Task: estimate the GGA-PBEsol result for NbAs in I4_1md (+2% biaxial strain in the (001) plane).
Answer: volume per atom 17.5 Å^3/atom
Experimentally, unstrained NbAs (I41md) has a volume of 17.39 Å³/atom (diffraction).

Task: estimate the GGA-PBEsol result for Pb2Sn4Se3Te3 in P2/m (-3.6% biaxial strain in the (001) plane).
Answer: volume per atom 28.4 Å^3/atom

Task: estimate the GGA-PBE result for Mg2CrMoO8 in I-4m2 (remark: doubtful).
Answer: volume per atom 12.2 Å^3/atom

Task: estimate the PBE+U result for CaCrFeO4 in Pmmn.
Answer: volume per atom 12.3 Å^3/atom

Task: estimate the r2SCAN meta-GGA result for Ga4BiAs2Sb in Pmm2.
Answer: volume per atom 26.4 Å^3/atom

Task: estimate the GGA-PBEsol result for Ge3Pb2C3 in P3m1.
Answer: volume per atom 16.9 Å^3/atom

Q: What does GGA-PBE give for In3NPAs in P3m1?
A: The volume per atom is 23.6 Å^3/atom.

Q: What does revPBE give for alpha-cristobalite SiO2?
A: The volume per atom is 15.8 Å^3/atom.
When SiO2 (P41212) is measured, the volume is 14.36 Å³/atom (301 K, diffraction).

Q: What does GGA-PBEsol give for KInTi2O6 in P4/mmm (at 5 GPa)?
A: The volume per atom is 11.2 Å^3/atom.

Q: What does PBEsol+SOC give for ordered PbS0.5Se0.5 in P4/mmm (-2.4% biaxial strain in the (110) plane)?
A: The volume per atom is 25.7 Å^3/atom.

Task: estimate the PET-OMat-S (machine-learned potential) result for ordered PbSe0.5Te0.5 in P4/mmm.
Answer: volume per atom 32.9 Å^3/atom

Q: What does GGA-PBEsol give for CrMoB2 in I-4m2?
A: The volume per atom is 9.2 Å^3/atom.

Q: What does GGA-PBEsol give for ordered Cd0.5Zn0.5Se in R3m (+3% biaxial strain in the (0001) plane)?
A: The volume per atom is 26.1 Å^3/atom.

Q: What does GGA-PBE give for rocksalt ScN in Fm-3m (+3% uniaxial strain along [001])?
A: The volume per atom is 11.6 Å^3/atom.
Measurements on unstrained ScN (Fm-3m) find a volume of 10.94 Å³/atom (diffraction).

Q: What does GGA-PBE give for NiGa2Se4 in I-42m?
A: The volume per atom is 24.4 Å^3/atom.

Task: estimate the GGA-PBE result for CsCl-type MnAu (+3% biaxial strain in the (111) plane).
Answer: volume per atom 17.2 Å^3/atom